In experiments on Sn (β-Sn, I41/amd), the highest zone-centre phonon is 126.6 cm⁻¹ (Γ5 mode, zero-pressure value of fit to pressure data, Raman spectroscopy). Calculations on β-tin (under biaxial strain of -1.6% in the (001) plane) with GFN1-xTB (tight binding) (remark: without LO-TO splitting) yield a top optical phonon of 225 cm-1.
When unstrained ZnSe (zinc blende, F-43m) is measured, the highest zone-centre phonon is 205 cm⁻¹ (powder, 300 K, Raman scattering). Calculations on zinc-blende ZnSe (under biaxial strain of +2% in the (111) plane) with PBEsol (remark: without LO-TO splitting) yield a top optical phonon of 206 cm-1.